First-principles data

When unstrained IrO2 (P42/mnm) is measured, the volume is 10.68 Å³/atom (diffraction).
Task: estimate the PBEsol result for IrO2 in Pa-3 (+2% biaxial strain in the (111) plane).
Answer: volume 9.8 Å³ per atom

Task: estimate the PBE+D3(BJ) result for rhombohedral Sb2SeTe2 in R3m, No. 160.
Answer: heat of formation -0.16 eV atom⁻¹

Task: estimate the PBE result for monoclinic ScGaAl2Sb4 in Cm, No. 8 (remark: doubtful).
Answer: conduction-band effective mass 0.09 m₀

Q: What does PBE give for orthorhombic NbZr2O6 in Immm, No. 71 ((001)-plane biaxial strain: -2.4%)?
A: The volume is 10.7 Å³ per atom.

Q: What does PBE give for hexagonal ZrMn6Si6 in P6/mmm, No. 191?
A: The volume is 12.9 Å³ per atom.

Q: What does MACE-MPA-0 (machine-learned potential) give for orthorhombic AlB3N4 in Imm2, No. 44 (remark: doubtful: it includes the strain energy of another functional's geometry)?
A: The heat of formation is -0.89 eV atom⁻¹.

Q: What does PBE+D3(BJ) give for NiPS3 in C2/m (remark: not the ground state)?
A: The magnetization M is 0.39 μB/atom.

Q: What does PBEsol give for orthorhombic MgZnH3F in Amm2, No. 38?
A: The conduction-band effective mass is 0.37 m₀.